Calculated properties

- BiCuI4 (Imma): HSE06+D3 magnetic moment 0.00 μB/atom
- full-Heusler MgPd2Sb: DFT (r2SCAN) bulk modulus 119 GPa
- Li3P (R3m, No. 160): LAK volume 14.5 Å³/atom [observed: Li3P (P63/mmc): volume = 14.63 Å³/atom (167 K, diffraction)]
- Rb2Fe(SO4)F2 (P21/m), double counting: following, kelvin: 600: PBEsol+DMFT at 600 K magnetic ions' share of the states at the poorer edge of the gap by DMFT, taken as 0 if there is no gap or a wide band sets it 86 %